Calculated properties

Within DFT (PBEsol), monoclinic Nb1 Se8 Sn2 Ti1 in C2/m is found to have a heat of formation of -0.61 eV atom⁻¹.

Within PET-MAD-S 1.6 (machine-learned potential), hexagonal Ga5 Si1 Sr5 in P-6m2 is found to have a frequency of the lowest Γ-point optical mode (negative values denote imaginary frequencies) of 66.56 1/cm.

monoclinic As1 Ga4 N1 P2 in Cm (uniaxial strain ε = +3% along [001]) was studied in PET-OMat-S (machine-learned potential), where its volume equals 19.2 Å3/atom.

beta-GaS in P63/mmc was studied in r2SCAN+D3(BJ), where its electron effective mass equals 0.45 m₀.

orthorhombic Ir1 Si1 Ti1 in Pnma was studied in TPSS, where its average DOS within approximately ±0.4 eV of the Fermi level equals 0.641 states/eV per atom.

tetragonal In1 Nb1 Ru1 Sc1 in P4mm was studied in r2SCAN meta-GGA, where its average DOS within approximately ±0.2 eV of the Fermi level equals 0.758 states/eV per atom and its ⟨vF⟩ equals 2.451 10⁵ m/s.

Within PET-OMAD-S (machine-learned potential), Hg2Zn5S4Se3 in R3m is found to have a Voigt–Reuss–Hill shear modulus of 24.48 GPa, an aggregate Young's modulus Y (VRH) of 65.03 GPa, a second-order elastic constant C11 of 92.29 GPa, a second-order elastic constant C12 of 47.04 GPa, a second-order elastic constant C13 of 42.35 GPa and a second-order elastic constant C33 of 123.7 GPa.

tetragonal N4 U1 W1 in P4/mmm (ε_biax = +1% in the (001) plane) was studied in HSE06 hybrid DFT, where its volume equals 10.9 Å3/atom.

Within HSEsol, KAgH3 in I4/mmm (remark: doubtful) is found to have an electron effective mass of 0.18 m₀.

In7GaTe3Se5 in P3m1 (-1.5% biaxial strain in the (0001) plane) was studied in MACE-MPA-0+D3(BJ) (machine-learned potential), where its E_strained − E_unstrained equals 3.046 meV per atom and its mean in-plane stress σ∥ (positive = tensile) equals -1.067 GPa.

Within DFT-LDA, tetragonal Al5 Co1 Fe4 in P4/mmm is found to have an average DOS within approximately ±0.2 eV of the Fermi level of 0.949 states/eV per atom, a spin polarization near EF of -50.90 % and a largest local magnetic moment (spin contribution) of 0.615 μ_B.

Within rSCAN, B2 RhHf is found to have a volume of 17.1 Å3/atom. Experiment gives it a volume of 16.80 Å³/atom (diffraction).